Calculated properties

As measured, YB4 (P4/mbm) has a volume of 10.16 Å³/atom (diffraction). Calculations on YB4 (P4/mbm) with DFT-r2SCAN yield a volume of 10.1 Å³ per atom.
With r2SCAN+rVV10, we obtain for Tl$_2$Mn$_2$CrS$_4$ (No. 72) a volume of 22.6 Å³ per atom.
With DFT-r2SCAN, we obtain for Li2RhGa2 (R-3m) a volume of 13.9 Å³ per atom.
In experiments on Pb2B5O9I (Pnn2), the volume is 12.98 Å³/atom (293 K, diffraction). With DFT-r2SCAN, we obtain for hilgardite-type Pb$_2$B$_5$O$_9$I a volume of 13.1 Å³ per atom.
With DFT-r2SCAN, we obtain for Fe$_2$NiPd (No. 123) a volume of 12.5 Å³ per atom.
Calculations on Ca$_8$Ge (No. 225) with DFT-r2SCAN yield a volume of 41.4 Å³ per atom.
Calculations on SrCu$_2$ (No. 141) with DFT-r2SCAN yield a volume of 21.9 Å³ per atom.
Calculations on Lu3GaO6 (Cmc21) with DFT (LDA) yield a volume of 12.0 Å³ per atom.
With DFT-r2SCAN, we obtain for BaNiGe$_3$ (No. 107) a volume of 20.3 Å³ per atom.
Calculations on La$_2$Pt$_2$Al (No. 127) with DFT-r2SCAN yield a volume of 23.8 Å³ per atom.
Calculations on Chevrel-phase GdMo$_6$Se$_8$ with DFT-r2SCAN yield a volume of 20.7 Å³ per atom.
With DFT-r2SCAN, we obtain for CaV$_2$O$_6$ (calcium metavanadate) (No. 12) a volume of 14.2 Å³ per atom.